Simulation summary

At the DFT (r2SCAN) level, RbCrO₂(10-11) surface [R-3m, no. 166] (remark: on (10−11), nearest to Cr and O) shows a r2SCAN E_act for surface dissociation of H₂ (gas-phase initial state) of 0.11 eV, a r2SCAN E_act for H₂_ads dissociation of 0.25 eV, an ETS(H₂ dissociation, r²SCAN) of 0.11 eV and a r2SCAN energy of H₂ fragments coadsorbed on neighboring sites of -0.40 eV.

At the r2SCAN+rVV10 level, lanthanum sulfide chloride (LaSCl) [R-3m, no. 166] shows a bulk modulus K of 26 GPa.

In experiments on LaGaO3 (Pnma), the band gap is 4.4 eV. According to DFT (r2SCAN), rhombohedral lanthanum gallate has a calculated smallest valence-to-conduction band separation at the same k-point of 4.58 eV.

According to DFT (r2SCAN), TiV₂Tc₂ [R-3m, no. 166] has a mean atomic volume of 14 Å^3/atom.

According to DFT (r2SCAN), NiIrSb(10-13) surface [P6₃/mmc, no. 194] (spin polarisation off) has a workfunction of 4.6 eV.

According to r2SCAN+rVV10, Rb2Li4VSbS8 [P-42m] has an area-averaged γ of the equilibrium crystal shape (ECS) of 0.37 J m-2, a particle flatness (Wulff model) of 1, a Wulff shape elongation of 1.09, a Wadell sphericity of the Wulff polyhedron of 0.94 and an E_f of a 5 nm nanoparticle of -1.074 eV atom⁻¹.

According to DFT (r2SCAN), TaVO₃ [R3c, no. 161] has an E_form of -2.6 eV atom⁻¹.

According to hybrid DFT (HSE06), BaBi₂Te₄ [Pnma, no. 62] has a calculated smallest valence-to-conduction band separation at the same k-point of 1.42 eV and a calculated band gap including spin-orbit coupling of 0.43 eV.

According to DFT (r2SCAN), La₄IrCu₂Si₃HI [P3m1, no. 156] has a total magnetic moment per atom of 0.0 μ_B/atom.

According to DFT (r2SCAN), Zn₁₂As₇Te₂ [P1, no. 1] has a mass density of 5.61 g/cm³, a decomposition energy ΔEd (compound minus competing phases) of 28 meV atom⁻¹, a cohesive energy of 2.27 eV atom⁻¹ and an electronic density of states at the Fermi level N(EF) of 0.17 per eV per atom.

At the DFT (r2SCAN) level, CaN₉ [P-1, no. 2] shows a bulk modulus K of 21 GPa.

Measurements on MgO (Fm-3m) find an ionisation energy of 9.1 eV (UPS). At the DFT (r2SCAN) level, the (10-10) facet of magnesium oxide (MgO) [P6₃/mmc, no. 194] shows a VBM depth below vacuum of 4.9 eV.